Simulation summary

1. orthorhombic thallium(I) fluoride (Pbcm), two-dimensional structure, N = 2 layers: DFT (LDA) computed smallest valence-to-conduction band gap at the same k-point 3.154 eV
2. monoclinic indium monoselenide: HSE06@PBE computed smallest valence-to-conduction band gap at the same k-point 1.898 eV; vs measured: InSe (rhombohedral, R3m): smallest direct gap 1.35 eV
3. orthorhombic Al3AsSb2 (Imm2): DFT (LDA) computed smallest valence-to-conduction band gap at the same k-point 1.035 eV
4. Si3N4, (0001) film, about 7 Å thick, with As for the outermost N: HSE06@PBE computed smallest valence-to-conduction band gap at the same k-point 2.103 eV
5. SnPtS2Se2 (Pm): PBE+D3(BJ) computed smallest valence-to-conduction band gap at the same k-point 0.548 eV
6. orthorhombic indium gallium arsenide (InGa2As3) (Imm2), (100) face, film 4.1 angstroms in thickness: HSEsol computed smallest valence-to-conduction band gap at the same k-point 2.336 eV
7. (10-10) wurtzite zinc oxide surface, film 11.2 angstroms in thickness: PBE+U computed smallest valence-to-conduction band gap at the same k-point 1.449 eV; vs measured: bulk ZnO (P63mc): band gap 3.34 eV
8. tetragonal magnesium antimonate (P42/mnm): PBE0@PBE computed smallest valence-to-conduction band gap at the same k-point 3.946 eV; vs measured: band gap 4.05 eV (powder, UV-vis diffuse reflectance)
9. monoclinic tantalum niobium oxide (TaNbO5) (P21/m), (010) face, film 3.8 angstroms in thickness: DFT-PBE computed smallest valence-to-conduction band gap at the same k-point 2.911 eV
10. indium phosphide, thin (110)-oriented layer, thickness t ≈ 8 Å: DFT-r2SCAN computed smallest valence-to-conduction band gap at the same k-point 1.615 eV
11. (11-20) rhombohedral indium(III) sulfide surface (R-3), film 9.7 angstroms in thickness: DFT-r2SCAN computed smallest valence-to-conduction band gap at the same k-point 1.654 eV; vs measured: bulk In2S3 (β, I41/amd): smallest direct gap 2.0 eV (300 K, optical)
12. (10-10) wurtzite aluminum phosphide surface, film 16.7 angstroms in thickness: DFT-HSE06 computed smallest valence-to-conduction band gap at the same k-point 2.719 eV; vs measured: bulk AlP (F-43m): smallest direct gap 3.6 eV (298 K)
13. monoclinic La2SO6 (C2/c): DFT (LDA) computed smallest valence-to-conduction band gap at the same k-point 5.372 eV; vs measured: band gap 5.3 eV (monoclinic)
14. tetragonal tin lead oxide (SnPb3O4) (I4mm): DFT (LDA) computed smallest valence-to-conduction band gap at the same k-point 1.819 eV
15. (001) tetragonal MgK2H2F2 surface (I4/mmm), film 13.3 angstroms in thickness: HSE06@PBE computed smallest valence-to-conduction band gap at the same k-point 4.675 eV
16. (11-20) trigonal GeSiCSn surface (P3m1), film 7.4 angstroms in thickness: DFT-r2SCAN computed smallest valence-to-conduction band gap at the same k-point 0.474 eV
17. rhombohedral rubidium lanthanum oxide (RbLaO2) (R-3m): DFT-PBE computed smallest valence-to-conduction band gap at the same k-point 3.527 eV
18. monoclinic ordered Sn0.5Ge0.5Se0.75Te0.25 (Pm), two-dimensional structure, 1L: PBE0@PBE computed smallest valence-to-conduction band gap at the same k-point 1.495 eV
19. MgS2 (R-3m), (11-20) surface, 21.9 Å film: DFT-HSE06 computed smallest valence-to-conduction band gap at the same k-point 2.259 eV
20. trigonal ordered GaTe0.5Se0.5 (P3m1): revPBE+D3(BJ) computed smallest valence-to-conduction band gap at the same k-point 0.481 eV; vs measured: GaTe0.5Se0.5 (alloy, monoclinic, C2/m): band gap 1.8 eV (nanostructure, photoluminescence)
21. K2ClBr (R-3m): DFT-HSE06 computed smallest valence-to-conduction band gap at the same k-point 5.692 eV
22. SnBiSbSe4 (R3m): DFT-HSE06 computed smallest valence-to-conduction band gap at the same k-point 0.408 eV
23. monoclinic ordered Hf0.5Ti0.5O2 (P21/m): DFT-HSE06 computed smallest valence-to-conduction band gap at the same k-point 4.975 eV
24. rhombohedral ordered Li3Sb0.5As0.5 (R-3m): DFT-PBEsol computed smallest valence-to-conduction band gap at the same k-point 1.539 eV